Computed values

| compound | symmetry | experimental value | theory | remark | formation energy from the elements [eV/atom] |
|---|---|---|---|---|---|
| Na₂Li₂Ta₃NbO₁₂ | R3, No. 146 | - | DFT (PBE) | doubtful: it includes the strain energy of another functional's geometry | -2.61 |
| L21 Ni₂MnSn | - | formation enthalpy = -119 kJ/mol, or -0.308 eV per atom (give or take 0.03, by high-temperature direct reaction calorimetry) | DFT (r2SCAN) | - | -0.27 |
| Mg2NiNb2O8 | C2/c | - | PBE+U | - | -2.81 |
| CoNiGeSi | Pmn21 | - | MS2 | doubtful: it includes the strain energy of another functional's geometry | -0.35 |
| Pb₂HgI₆ | P3m1, No. 156 | - | PET-OMat-S (machine-learned potential) | doubtful: it includes the strain energy of another functional's geometry | -0.64 |
| Ta₂W₃Nb | Cmm2, No. 35 | - | RPBE | doubtful: it includes the strain energy of another functional's geometry | 0.01 |
| Ga₅AlN₄P₂ | P3m1, No. 156 | - | DFT (PBE) | - | -0.33 |
| In6PAs4Sb | R3 | - | DFT (PBE) | - | -0.20 |
| Ge₃N₂P₂ | Pm, No. 6 | - | DFT (PBE) | - | 0.20 |
| Fe₂Pt₂Ni | I4mm, No. 107 | - | vdW-DF-cx | doubtful: it includes the strain energy of another functional's geometry | -0.06 |
| Ba₃HfSn₂O₉ | P4/mmm, No. 123 | - | DFT (PBE) | - | -2.58 |
| 2H-AlN | - | formation enthalpy = -318.4 kJ/mol (wurtzite, 300 K) | DFT (r2SCAN) | doubtful: it includes the strain energy of another functional's geometry | -1.61 |